cubic dinitrogen tetroxide (NO2): calculated and measured properties

### Density
| source | value | notes |
|---|---|---|
| PBE+D3 | 1.76 g/cm³ | calculated |
| lab | 1.979 g/cm³ | solid, 78 K |

### Volume
| source | value | notes |
|---|---|---|
| PBE+D3 | 14.5 Å³/atom | calculated |
| lab | 12.94 Å³/atom | 100 K, diffraction |